Q: What does PBEsol give for ordered TiPtSi0.5Ge0.5 (space group P-4m2, No. 115) (uniaxial [100] strain of -2.4%)?
A: The lowest optical phonon at the zone centre (negative if imaginary) is 112.2 cm⁻¹.

Experimentally, Sb2Te3 (R-3m) has a = 4.264, c = 30.458 Å (trigonal, quintuple-layer structure) and a density of 6.52 g/cm³.
Task: estimate the PBE+D3(BJ) result for Sb2Te3 (space group R-3m).
Answer: lattice constant a 4.274 Å, lattice constant c 29.82 Å, density 6.614 g/cm³ and mean distance to the nearest neighbour 3.035 Å

Task: estimate the LDA result for BaPbSn2O6 (space group P4/mmm).
Answer: electron effective mass 0.22 m_e

Q: What does PBE+D3(BJ) give for ordered Mo0.25W0.75S2 (space group Imm2, No. 44) (biaxially strained by -1.6% in the (001) plane)?
A: The hole mass (harmonic mean over directions) is 0.620 m_e, the energy relative to the unstrained cell is 5.042 meV/atom and the mean in-plane stress, positive in tension is -2.849 GPa.

Q: What does PET-OMat-S+D3(BJ) (machine-learned potential) give for In2Al3As4Sb (space group R3m)?
A: The elastic Debye temperature is 283.4 K.

In experiments on NaSb (P21/c), the formation enthalpy is -66.2 kJ/mol (at 298 K).
Q: What does SCAN give for NaSb (space group P4/mmm, No. 123)?
A: The formation energy is -0.39 eV/atom.

Q: What does PBE give for GeSi2O6 (space group C2, No. 5) (uniaxial [100] strain of -2%)?
A: The energy relative to the unstrained cell is 1.245 meV/atom and the uniaxial stress, positive in tension is -1.277 GPa.

Q: What does GLLB-SC give for PbSi5C6 (space group P3m1, No. 156)?
A: The hole mass (harmonic mean over directions) is 0.698 m_e.

Q: What does PBE give for ordered PdNiGe0.5Si1.5 (space group Pm, No. 6)?
A: The volume is 14.1 Å³/atom.

Task: estimate the PBEsol result for ordered In0.5Al0.5As0.25Sb0.75 (space group Pmm2, No. 25) (biaxially strained by -0.8% in the (100) plane).
Answer: hole mass (harmonic mean over directions) 0.090 m_e, energy relative to the unstrained cell 1.209 meV/atom and mean in-plane stress, positive in tension -0.802 GPa

Q: What does PBE give for InAs (biaxially strained by +2.25% in the (110) plane)?
A: The lowest optical phonon at the zone centre (negative if imaginary) is 189.3 cm⁻¹.

Q: What does optB88-vdW give for CuAuTe (space group Cmcm, No. 63)?
A: The formation energy is 0.09 eV/atom.

Task: estimate the PBE result for SiGe (space group P63/mmc).
Answer: formation energy 0.35 eV/atom

Task: estimate the PET-MAD-S 1.6+D3(BJ) (machine-learned potential) result for MgCdZn2Se4 (space group Pm) (+0.8% biaxial strain in the (001) plane).
Answer: energy relative to the unstrained cell 0.860 meV/atom and mean in-plane stress, positive in tension 0.715 GPa

Q: What does AM05 give for KScHf2O6 (space group Amm2, No. 38)?
A: The calculated band gap is 3.36 eV.

Task: estimate the optB88-vdW result for AgSbV2O6 (space group R3, No. 146).
Answer: formation energy -1.96 eV/atom

Q: What does PBE give for Ta2W2C3N (space group Fmm2, No. 42)?
A: The density of states within about 0.2 eV of the Fermi level is 0.385 states/eV per atom.

Q: What does PBE+U give for EuMn6Sn4Ge2 (space group P6/mmm, No. 191)?
A: The volume is 17.1 Å³/atom.

Task: estimate the LDA result for Ti2MnFe (space group P4/mmm, No. 123) (biaxially strained by +2.25% in the (001) plane).
Answer: calculated band gap 0.00 eV

Task: estimate the PBE result for Pb2ZrSnO6 (space group I4mm, No. 107).
Answer: electron effective mass 0.33 m_e

Task: estimate the optB86b-vdW result for Ni3Cd4 (space group C2/m, No. 12).
Answer: density of states at the Fermi level 0.625 states/eV per atom

Q: What does SevenNet-0 (machine-learned potential) give for a freestanding sheet of BiScSTe2?
A: The mean in-plane Young's modulus of the sheet is 45.20 N/m.

Q: What does vdW-DF-C09 give for Sc4SeTe5 (space group Cm)?
A: The hole mass (harmonic mean over directions) is 0.462 m_e.

In the lab, unstrained TaN (phase not stated) shows a bulk modulus of 288 GPa.
Q: What does PBE give for TaN (space group P-6m2) (on the lattice of VN)?
A: The bulk modulus is 849 GPa.